Calculated properties

| crystal | space group | system | functional | remark | result | lab value |
|---|---|---|---|---|---|---|
| NiAs-type MgTe | - | +4.5% shear, axes [1$\bar{1}$00] and [11$\bar{2}$0] | HSE06 | - | theoretical E$_{g}$^dir 2.707 eV | unstrained MgTe (F-43m): band gap 3.5 eV (quoted in the Experimental column of Table 1) |
| Mg$_{2}$BeZnS$_{4}$ | #160 | at the lattice parameters of Mg$_{2}$BeCdS$_{4}$ | r²SCAN0 | - | theoretical E$_{g}$^dir 4.797 eV | - |
| InAlN$_{2}$ | #156 | -0.75% strain applied along the [0001] axis | mBJ | - | theoretical E$_{g}$^dir 1.579 eV | Al0.5In0.5N (alloy, wurtzite, P63mc): optical gap 2.56 eV (film, sputtered on sapphire, degenerate n-type 10^20-10^21 cm-3, Burstein-Moss shifted) |
| In4AsP3 | Cm | - | r²SCAN+D4 | - | theoretical E$_{g}$^dir 0.870 eV | - |
| GaAl$_{3}$As$_{4}$ | #160 | - | HSE06 | - | theoretical E$_{g}$^dir 2.119 eV | Ga0.25Al0.75As (alloy, F-43m): smallest direct gap 2.42 eV (300 K, Schottky barrier photoresponse) |
| Sb4AlNAs4 | I-4 | -1% uniaxial strain along [110] | TASK | doubtful: the gap is so narrow that the bands may be crossed or inverted | theoretical E$_{g}$^dir 0.319 eV | - |
| Ga$_{3}$Al$_{2}$AsSb$_{4}$ | #44 | +0.75% strain applied along the [010] axis | HSEsol | - | theoretical E$_{g}$^dir 0.891 eV | - |
| MgCdSSe | #156 | -1.5% biaxial strain in (0001), no Poisson relaxation | DD-PBE0 | - | theoretical E$_{g}$^dir 2.606 eV | - |
| ScInAl$_{2}$N$_{4}$ | #115 | -2.4% equibiaxial strain in (100) | HSE06 | - | theoretical E$_{g}$^dir 3.194 eV | - |
| Sc$_{2}$O$_{2}$S | #164 | +3% equibiaxial strain in (0001) | sX-LDA | - | theoretical E$_{g}$^dir 3.574 eV | - |
| CsAlC2O6 | R-3 | - | DD-r²SCANH | - | theoretical E$_{g}$^dir 8.925 eV | - |
| Cu$_{2}$CaGeS$_{2}$Te$_{2}$ | #42 | - | evGW0@r²SCAN | - | theoretical E$_{g}$^dir 1.708 eV | - |
| GaAl$_{2}$As$_{3}$ | #119 | +2% axial strain along [001] at fixed cross-section | PBE0 | - | theoretical E$_{g}$^dir 2.658 eV | - |
| Cd$_{2}$SnSiP$_{4}$ | #82 | -2.4% equibiaxial strain in (110) | HISS+SOC | - | theoretical E$_{g}$^dir 2.187 eV | - |
| MgLu2GeO6 | R3 | +2.4% biaxial strain in the (0001) plane | HSE06 | - | theoretical E$_{g}$^dir 5.561 eV | - |
| LiSr$_{2}$AgO$_{4}$ | #123 | - | HSEsol | - | theoretical E$_{g}$^dir 2.489 eV; shear modulus (VRH average) 54.19 GPa; Young's modulus (Voigt–Reuss–Hill average) 138.1 GPa; second-order elastic constant C$_{11}$ 260.3 GPa; second-order elastic constant C$_{12}$ 46.33 GPa; second-order elastic constant C$_{13}$ 34.98 GPa | - |
| Ge7Si | P-43m | - | HSE06 | - | theoretical E$_{g}$^dir 1.177 eV | - |
| K$_{2}$NaBi | #194 | - | r²SCANh | - | theoretical E$_{g}$^dir 0.684 eV | - |
| InAl$_{4}$SbAs$_{4}$ | #44 | - | optB88-vdW | - | theoretical E$_{g}$^dir 0.814 eV | - |
| ScBiO$_{3}$ | #9 | +1.5% equibiaxial strain in (001) | HSE06 | - | theoretical E$_{g}$^dir 4.226 eV; total energy per atom referenced to zero strain 3.117 meV atom⁻¹; average in-plane normal stress (+ tensile, − compressive) 2.383 GPa | - |
| SnZn$_{4}$Se$_{5}$ | #44 | -0.5% equibiaxial strain in (001) | HSE06 | - | theoretical E$_{g}$^dir 1.712 eV | - |
| Sc$_{3}$GaAlN$_{5}$ | #160 | -1.5% strain applied along the [0001] axis | HSEsol | - | theoretical E$_{g}$^dir 3.677 eV | - |
| Mg3HgSe4 | P-43m | +2.4% biaxial strain in the (111) plane, other dimensions held | PBEsol+D3(BJ) | - | theoretical E$_{g}$^dir 1.349 eV | - |
| Ag$_{2}$Cu$_{2}$TiTe$_{4}$ | #121 | -1.5% equibiaxial strain in (001) | HSE06 | - | theoretical E$_{g}$^dir 1.783 eV; total energy per atom referenced to zero strain 2.185 meV atom⁻¹; average in-plane normal stress (+ tensile, − compressive) -0.877 GPa | - |
| CaMg$_{2}$NP | #123 | - | MN15 | - | theoretical E$_{g}$^dir 2.639 eV; 50th-percentile optical transition energy 6.502 eV | - |
| Ga$_{5}$PSb$_{4}$ | #8 | - | HSE06 | - | theoretical E$_{g}$^dir 0.782 eV; directional harmonic mean hole mass ⟨1/m$_{h}$*⟩⁻¹ 0.104 m_0 | - |
| ZnO | P3m1 | - | HSE06 | - | theoretical E$_{g}$^dir 2.421 eV | ZnO (P63mc): band gap 3.25 eV |
| RbIrSe$_{2}$ | #160 | at the lattice parameters of KIrSe$_{2}$ | LDA | - | theoretical E$_{g}$^dir 0.970 eV | - |
| K$_{2}$S$_{2}$O$_{5}$ | #11 | -1.5% equibiaxial strain in (001) | SCAN0 | - | theoretical E$_{g}$^dir 5.956 eV | - |
| MgSe | #129 | - | LAK | - | theoretical E$_{g}$^dir 3.040 eV | MgSe (zinc blende, F-43m): band gap 4.05 eV (300 K) |
| InGaZnO$_{4}$ | #160 | +2% equibiaxial strain in (0001) | HSE06 | - | theoretical E$_{g}$^dir 2.928 eV | unstrained InGaZnO4 (R-3m): band gap 3.27 eV (powder, optical gap) |
| HfSSe | P3m1 | at 4 GPa | HSE06+D3(BJ) | - | theoretical E$_{g}$^dir 1.704 eV | - |